Computed values

At the PET-OMAD-S (machine-learned potential) level, Al5NP4 (space group Imm2) shows a formation enthalpy of -0.63 eV per atom.
According to DFT (LDA), tetranickel nitride (space group P-43m) has an atomic volume of 10.0 Å³/atom.
According to HSE06@PBE, Ba3PbTa2O9 (space group P63/mmc) has a calculated E_gap of 4.17 eV.
According to DFT-PBE, AgInTe2 (space group P-42_1m) ((100) in-plane biaxial strain of +1.5%) (remark: doubtful) has a near-Fermi-level density of states (DOS, window half-width ≈ 0.2 eV) of 0.292 states/eV per atom.
At the PET-MAD-S 1.6 (machine-learned potential) level, AlGaPSb (space group Pmm2) shows an atomic volume of 24.5 Å³/atom.
According to PET-OMat-S (machine-learned potential), Bi2SeTe2 (space group R3m) (remark: doubtful: it includes the strain energy of another functional's geometry) has a formation enthalpy of -0.25 eV per atom. Experimentally, Bi2SeTe2 (R-3m) has a formation enthalpy of -102 kJ/mol (at 298 K, by electromotive force measurements).
According to DFT (LDA), wurtzite zinc telluride (space group P6_3mc) has a lowest optical-branch frequency at the BZ center (negative for an imaginary mode) of 42.60 1/cm and a mean electronic dielectric constant ε_∞ of 8.820. As measured, ZnTe (F-43m) has an electronic permittivity of 7.28.
According to LDA (VWN), NbMoSe4 (space group P-6m2) has a near-Fermi-level density of states (DOS, window half-width ≈ 0.2 eV) of 0.473 states/eV per atom.
At the DFT-PBE level, pyrite FeS2 (space group Pa-3) (remark: without LO-TO splitting) shows a maximum zone-center phonon frequency (no LO-TO splitting) of 427 1/cm. In the lab, FeS2 (Pa-3) shows a highest zone-centre phonon of 430 cm⁻¹ (pyrite, cubic, single crystal, 300 K, micro-Raman).
According to HSE06@PBE, a sheet of CdInAlSe4 (on the lattice of CdInAlS4) has a calculated lowest direct band-gap energy E_dir of 1.278 eV.
At the DFT-PBEsol level, Al2PSb (space group P3m1) shows a unit-cell parameter a of 4.095 angstrom, a cell length c of 6.772 angstrom, a calculated density of 3.490 g/cc, an average nearest-neighbour interatomic distance of 2.452 angstrom, a smallest first-neighbour distance of antimony of 2.591 angstrom and a distance from Sb to its farthest first-shell neighbor of 2.663 angstrom.
At the DFT-PBE level, alpha-manganese telluride (+1% strain along the [1-100] axis, no transverse cell relaxation) shows an avg. Fermi velocity v_F of 2.778 10⁵ m/s, a largest local spin magnetic moment μ_spin of 3.877 μ_B, an elastic strain energy of 0.155 meV per atom and a stress along the uniaxial loading direction (positive for tension) of 0.733 GPa. In the lab, unstrained MnTe (NiAs type, P63/mmc) shows an ordered moment of 5 μB (for Mn).
At the DFT-PBE level, In2PSb (space group P3m1) (ordered P3m1 structure with 50% unlike-atom pairs) shows an atomic volume of 31.3 Å³/atom.
According to DFT-PBE, Mg2Na2CO (space group R3m) has an atomic volume of 16.0 Å³/atom.
According to DFT-PBE, Fe3La4Sb8 (space group P-4m2) has a largest local spin magnetic moment μ_spin of 2.740 μ_B.
At the PBE+D3(BJ) level, Al4TeSe2S (space group P3m1) (on the lattice of Ga4TeSe2S) (remark: without LO-TO splitting) shows a maximum zone-center phonon frequency (no LO-TO splitting) of 458 1/cm.
According to DFT-PBEsol, ScMg2PO2 (space group I4/mmm) (at p = 16 GPa) has a near-Fermi-level density of states (DOS, window half-width ≈ 0.2 eV) of 0.019 states/eV per atom.
At the DFT-PBEsol level, Mn2La2O7 (space group Fd-3m) shows a m_h* (harmonic average over directions) of 2.232 m0, a G_Hill of 89.77 GPa, an isotropic Young's modulus in the Voigt–Reuss–Hill (VRH) scheme of 232.4 GPa, a C11 of 286.4 GPa, a C12 of 139.6 GPa and a C44 of 102.7 GPa.
According to r2SCAN+D3(BJ), CeOS (space group F-43m) (remark: without LO-TO splitting) has a maximum zone-center phonon frequency (no LO-TO splitting) of 328 1/cm.
According to DFT (r2SCAN), hafnium monosilicide (space group Cmmm) (fixed TiSi cell) has a near-Fermi-level density of states (DOS, window half-width ≈ 0.2 eV) of 0.296 states/eV per atom and an avg. Fermi velocity v_F of 7.309 10⁵ m/s.
At the DFT-PBEsol level, TiTaCo8Cu2 (space group R3m) shows a calculated E_gap of 0.00 eV.
According to DFT (LDA), InGa3O6 (space group Cm) (-0.8% biaxial strain in the (100) plane) has a calculated lowest direct band-gap energy E_dir of 1.731 eV. As measured, In0.5Ga1.5O3 (alloy, monoclinic beta-Ga2O3 type (dominant), C2/m) has a band gap of 4.55 eV (film).
At the GW (G0W0@PBEsol) level, rutile SnO2 (space group P42/mnm) (+3% biaxial strain in the (001) plane) shows a calculated E_gap of 1.72 eV. Experimentally, SnO2 (P42/mnm) has a band gap of 3.5 eV (n-type electrode).
At the PBE+D3 level, GaBaLiP2 (space group I-4m2) ([001] axis strained uniaxially by -2%) shows a m_h* (harmonic average over directions) of 0.246 m0, an elastic strain energy of 2.161 meV per atom and a stress along the uniaxial loading direction (positive for tension) of -1.588 GPa.
According to SevenNet-0 (machine-learned potential), Al2SeS (space group Pmn2_1) has an atomic volume of 25.0 Å³/atom.
At the DFT-PBE level, Zn3GeO4 (space group Cm) shows an atomic volume of 13.4 Å³/atom.
According to SevenNet-0 (machine-learned potential), lutetium sulfide (space group R-3c) ([11-20] axis strained uniaxially by +2%) has an elastic strain energy of 1.918 meV per atom and a stress along the uniaxial loading direction (positive for tension) of 1.323 GPa.
According to PET-OMAD-S (machine-learned potential), AlGa5N5P (space group P3m1) ((0001) in-plane biaxial strain of +3%) has an atomic volume of 13.0 Å³/atom.
At the DFT-PBE level, GeZr2O6 (space group C2) shows a calculated density of 2.981 g/cc, an average nearest-neighbour interatomic distance of 1.850 angstrom, a unit-cell parameter a of 9.963 angstrom, a b-axis length of 6.086 angstrom, a cell length c of 6.454 angstrom and a ∠(a, c) of the conventional cell of 91.96 °.
At the PET-MAD-S 1.6 (machine-learned potential) level, Al10W3TaTi2 (space group P4mm) shows a formation enthalpy of -0.21 eV per atom.
According to DFT-PBEsol, SnSrPCl (space group R3m) has an atomic volume of 28.7 Å³/atom.
According to HSE06@PBE, wurtzite AlSb (space group P63mc) has a calculated lowest direct band-gap energy E_dir of 1.581 eV. In experiments on AlSb (F-43m), the smallest direct gap is 2.22 eV (300 K).